Simulation summary

1. LiMgAuSe$_2$ [Pccm, No. 49]: r2SCAN+D3(BJ)+SOC calculated bandgap energy 2.2 eV
2. lanthanum fluoride selenide (LaSeF) [R$\bar{3}$m, No. 166], on the lattice of LaSF: LC-ωPBE calculated bandgap energy 8.1 eV [observed: unstrained LaSeF (P4/nmm): band gap = 2.2 eV]
3. ordered Mg$_{0.2}$Zn$_{0.8}$S [R3m, No. 160], on the lattice of MgCd4S5: DFT (r2SCAN) calculated bandgap energy 1.9 eV
4. ScZr$_2$Zn$_6$ [P6/mmm, No. 191]: AM05 calculated bandgap energy 0.0 eV
5. boron monosulfide (BS) [Fmm2, No. 42]: DFT (r2SCAN) calculated bandgap energy 2.2 eV [observed: BS (rhombohedral layered r-BS, R-3m): band gap = 3.1 eV (powder, 300 K, UV-visible absorption spectroscopy)]
6. SbRuO3 [R3c]: PBEsol+DMFT calculated bandgap energy 0.0 eV
7. ordered In$_{0.25}$Al$_{0.75}$P [I$\bar{4}$2m, No. 121]: M08-HX calculated bandgap energy 4.2 eV
8. AgNi$_7$ [P4/mmm, No. 123]: PBEsol+DMFT calculated bandgap energy 0.0 eV
9. Sn$_2$Se [P6$_3$/mmc, No. 194]: DFT (r2SCAN) calculated bandgap energy 0.0 eV
10. InGa$_2$P$_3$ [I$\bar{4}$m2, No. 119], -1.2% biaxial strain in the (001) plane: hybrid DFT (HSE06) calculated bandgap energy 2.1 eV
11. TiIn$_3$ [I4/mmm, No. 139]: r2SCAN+D3(BJ) calculated bandgap energy 0.0 eV
12. Zr$_2$PtSi$_2$ [P4/mbm, No. 127]: hybrid DFT (HSE06) calculated bandgap energy 0.0 eV
13. Ag2Zn4AlSi [P-6m2]: HSE12s calculated bandgap energy 0.0 eV
14. BeCdSe2 [Cm], -2.25% biaxial strain in the (010) plane, other dimensions held: mBEEF calculated bandgap energy 2.5 eV
15. K$_2$TiH$_6$ [P$\bar{6}$2m, No. 189]: DD-r2SCANH calculated bandgap energy 5.0 eV
16. Ag$_4$SiGeSe$_6$ [Cm, No. 8], on the lattice of Ag4SiGeS6: hybrid DFT (HSE06) calculated bandgap energy 0.6 eV